First-principles data

[r2SCAN] Zr2TiPtSi4 (Pm), +2% biaxial strain in the (001) plane: density of states within about 0.2 eV of the Fermi level = 0.469 states/eV per atom, energy relative to the unstrained cell = 2.770 meV/atom, mean in-plane stress, positive in tension = 1.961 GPa
[PBEsol] S2ScTl (P6_3/mmc), (0001) biaxial strain, ε = -1%: strain normal to the (0001) plane = 0.614 %
[r2SCAN+D3(BJ)] rock-salt CaO (Fm-3m): volume = 13.7 Å³ per atom [lab value: volume 13.92 Å³/atom (300 K, diffraction)]
[PET-OMat-S (machine-learned potential)] As2GaIn3Sb2 (R3m): bulk modulus = 43 GPa
[PBEsol] Cu2InGaTe4 (I-4), +1.5% uniaxial strain along [001]: calculated band gap = 0.18 eV [lab value: Cu2InGaTe4 (alloy, I-42d): band gap 1.27 eV (film, optical absorption)]
[PBEsol] Au3In2 (P-3m1): energy of formation = -0.17 eV per atom
[PW91] KCu2NbSe4 (Ama2), at 1 GPa (remark: doubtful): hole mass (harmonic mean over directions) = 1.019 m_e
[PBE] ferroelectric lithium niobate, +1.6% [0001] uniaxial strain, lateral dimensions fixed: calculated smallest direct gap = 3.516 eV [lab value: unstrained LiNbO3 (R3c): smallest direct gap 3.9 eV (single crystal, 298 K, direct transition)]